Computed values

Experiment gives YPb3 (Pm-3m) a volume of 28.05 Å³/atom (diffraction). According to HSE06, YPb3 (space group Pm-3m, #221) has a V/N of 28.5 Å³ per atom.
At the SCAN level, Al4InGaP4As2 (space group Cm, #8) (+4.5% uniaxial strain parallel to [001]) shows a calculated E_g of 1.51 eV.